According to r2SCAN+rVV10, Fe_Ru (next to 2 Al, 2 Rh, 4 Ru and 6 Ti) in Al₂RhRu₃Ti₂ [Pmm2] (1/12 substitution) has a density of states N(E) averaged over approximately EF ± 0.4 eV of 0.347 states/eV per atom.
At the PBEsol level, Sn_Ge in Cu₂GeS₂Se [Imm2] (1/5 substitution) shows a density of states N(E) averaged over approximately EF ± 0.4 eV of 0.107 states/eV per atom.
At the HSE06 level, neutral Va_P (next to 1 Co, 2 Fe and 1 P) in CoFeP₄ [P2/m] (24-atom supercell) shows a density of states N(E) averaged over approximately EF ± 0.4 eV of 0.096 states/eV per atom, a spin polarisation near the Fermi level of 83.80 %, a total spin magnetic moment of the cell of 3 μ_B and a largest local spin magnetic moment μ_spin of 1.274 μ_B.
At the r2SCAN+D3(BJ)-ATM+SOC level, W_Pd in CsCl-type AlPd (1/16 substitution) shows a density of states N(E) averaged over approximately EF ± 0.4 eV of 0.338 states/eV per atom.
According to SCAN+rVV10, neutral Va_Pd (site 1 of 3) in MnPd₅ [Amm2] (36-atom supercell) has a density of states N(E) averaged over approximately EF ± 0.4 eV of 1.089 states/eV per atom, a total spin magnetic moment of the cell of 0.064 μ_B and a largest local spin magnetic moment μ_spin of 4.169 μ_B.
At the PBEsol level, neutral C_Ge (site 3 of 6) in C₃Ge₆Si₅ [Cm] (28-atom supercell) shows a density of states N(E) averaged over approximately EF ± 0.4 eV of 0.090 states/eV per atom.
At the PBEsol level, Sb_Cu in infinite-layer CuO₂Sr (Sb doping level: 12.5%) shows a density of states N(E) averaged over approximately EF ± 0.4 eV of 0.173 states/eV per atom.
At the r2SCAN+SOC level, Ta2InSe2S2 [Cm] shows a density of states N(E) averaged over approximately EF ± 0.4 eV of 0.375 states/eV per atom.
According to r2SCAN, CoNi₃Sc₄ [P4/mmm] has a density of states N(E) averaged over approximately EF ± 0.4 eV of 0.581 states/eV per atom, a spin polarisation near the Fermi level of 2.92 % and a largest local spin magnetic moment μ_spin of 1.311 μ_B.
According to PBEsol, Zn_Sn in IrNb₆Sn [Pm3̄] (1/4 substitution) has a density of states N(E) averaged over approximately EF ± 0.4 eV of 1.004 states/eV per atom.
At the AM05 level, Sn_Al in AlPt₃ [Pm3̄m] (1/8 substitution) shows a density of states N(E) averaged over approximately EF ± 0.4 eV of 0.580 states/eV per atom.
According to r2SCAN, neutral Mg_Zn in InLaMgZn₂ [I4̄m2] (25-atom supercell) has a density of states N(E) averaged over approximately EF ± 0.4 eV of 0.510 states/eV per atom.
At the WC level, 4H(a)-Se₂Ta shows a density of states N(E) averaged over approximately EF ± 0.4 eV of 0.669 states/eV per atom.
According to rMS-RPBEl, Te₄Ti₅ [I4/m] has a density of states N(E) averaged over approximately EF ± 0.4 eV of 0.770 states/eV per atom.
At the EV93 level, Hf4AuGeC2 [Amm2] shows a density of states N(E) averaged over approximately EF ± 0.4 eV of 0.436 states/eV per atom.
At the PBEsol level, Zn_Cu in CuLa₂Pd₂ [C2/m] (1/6 substitution) shows a density of states N(E) averaged over approximately EF ± 0.4 eV of 0.741 states/eV per atom.
According to LDA, AgCa₂Pd₃ [R3̄m] has a density of states N(E) averaged over approximately EF ± 0.4 eV of 0.429 states/eV per atom.
According to r2SCAN, NiPdTaTe₃ [P2₁/m] has a density of states N(E) averaged over approximately EF ± 0.4 eV of 0.442 states/eV per atom.
At the LDA level, a neutral Ga interstitial in Y6GaAs2Se3 [C2/m] (36-atom cell) shows a density of states N(E) averaged over approximately EF ± 0.4 eV of 0.344 states/eV per atom.
At the r2SCAN+rVV10 level, a neutral Pt vacancy (next to 8 Fe and 4 Ni) in Fe3Pt2Ni3 [P4mm] (32-atom cell) shows a density of states N(E) averaged over approximately EF ± 0.4 eV of 0.742 states/eV per atom, a spin polarisation near the Fermi level of -60.19 %, a total spin magnetic moment of the cell of 48.1 μ_B and a largest local spin magnetic moment μ_spin of 3.264 μ_B.
According to PBEsol, FeAl [Pm-3m] has a density of states N(E) averaged over approximately EF ± 0.4 eV of 1.161 states/eV per atom, a spin polarisation near the Fermi level of -57.81 % and a largest local spin magnetic moment μ_spin of 0.706 μ_B. As measured, it has an ordered moment of 0 μB (for Fe).
According to PBEsol, Fe_Cu in lautite (AsCuS) (1/8 substitution) has a density of states N(E) averaged over approximately EF ± 0.4 eV of 0.188 states/eV per atom, a spin polarisation near the Fermi level of -27.83 %, a total spin magnetic moment of the cell of 2.79 μ_B and a largest local spin magnetic moment μ_spin of 2.254 μ_B.
According to HSE12s, neutral Sbᵢ in ordered Sc₅Sb₁.₅As₁.₅ [P6̄2m] (32-atom supercell) has a density of states N(E) averaged over approximately EF ± 0.4 eV of 0.609 states/eV per atom.
At the rVV10 level, ordered Ta₀.₂₅Nb₀.₇₅S₂ [R3̄m] shows a density of states N(E) averaged over approximately EF ± 0.4 eV of 0.540 states/eV per atom, a Hill-averaged shear modulus GH of 20.33 GPa, a Hill Young's modulus EH of 53.23 GPa, an elastic stiffness constant C11 of 142.7 GPa, an elastic stiffness constant C12 of 35.45 GPa and an elastic stiffness constant C13 of 14.43 GPa.
According to HSE06, neutral Sn_Sb in La₃Sb₂Sn [Immm] (30-atom supercell) has a density of states N(E) averaged over approximately EF ± 0.4 eV of 0.517 states/eV per atom.
According to LDA, Sb_Fe in L12 FePd₃ [Pm3̄m] (Sb doping level: 25%) has a density of states N(E) averaged over approximately EF ± 0.4 eV of 0.958 states/eV per atom, a spin polarisation near the Fermi level of -45.77 %, a total spin magnetic moment of the cell of 12.46 μ_B and a largest local spin magnetic moment μ_spin of 3.198 μ_B.
At the BLYP level, neutral Oᵢ in CaSbSn₂ [P4/mmm] (32-atom supercell) shows a density of states N(E) averaged over approximately EF ± 0.4 eV of 0.470 states/eV per atom.
According to r2SCAN, neutral Va_Cu in Au₇Cu₂ [P6̄2m] (27-atom supercell) (remark: doubtful) has a density of states N(E) averaged over approximately EF ± 0.4 eV of 0.307 states/eV per atom.
At the r2SCAN+SOC level, Pb_Mg in Al₂GaMgZn [I4mm] (1/5 substitution) shows a density of states N(E) averaged over approximately EF ± 0.4 eV of 0.226 states/eV per atom.
At the HSE06 level, neutral Va_Ge (site 1 of 2) in BaGe₂LaRu₂ [P4mm] (24-atom supercell) (remark: doubtful: the average over energy may be far from the value at the Fermi level itself, and can even change the other way) shows a density of states N(E) averaged over approximately EF ± 0.4 eV of 0.441 states/eV per atom.
At the r2SCAN+rVV10 level, AgPtRh [P4/nmm] shows a density of states N(E) averaged over approximately EF ± 0.4 eV of 0.899 states/eV per atom.
According to vdW-DF, C₃N₄Nb₆Ta [Cm] has a density of states N(E) averaged over approximately EF ± 0.4 eV of 0.481 states/eV per atom.